DFT results

compound  space group  functional  remark  mean atomic volume [Å³/atom]  observed
chalcopyrite AISe  I-42d  GGA-PBE  -  29  volume = 27.27 Å³/atom (diffraction)
monoclinic SiC3  Cm  GGA-PBEsol  -  8  -
rhombohedral InAl3Sb3N  R3m  GGA-PBEsol  -  25  -
β-GaInO3  -  MACE-MPA-0 (machine-learned potential)  -  13  GaInO3 (P63/mmc): volume = 11.42 Å³/atom (diffraction)
orthorhombic PdTh  Pnma  PET-OMat-S (machine-learned potential)  -  25  volume = 24.25 Å³/atom (diffraction)
orthorhombic carbon  Fmmm  DFT-LDA  doubtful: the pseudopotential, basis or grid may have caused an error  8  volume = 8.74 Å³/atom (diffraction)
α-NaS  P-62m  GGA-PBEsol  -  22  NaS (R-3m): volume = 26.23 Å³/atom (diffraction)
monoclinic NiPtGe2  P21/m  GGA-PBEsol  -  15  -
monoclinic Mo3W2Nb  C2/m  MACE-MPA-0 (machine-learned potential)  -  16  -
trigonal Al3PAs2  P3m1  SevenNet-l3i5 (machine-learned potential)  -  22  -
monoclinic silicon(IV) oxide  Cc  non-SCC DFTB (tight binding)  -  14  volume = 14.74 Å³/atom (diffraction)
rhombohedral BiSnSbTe4  R3m  rev-vdW-DF2  -  33  -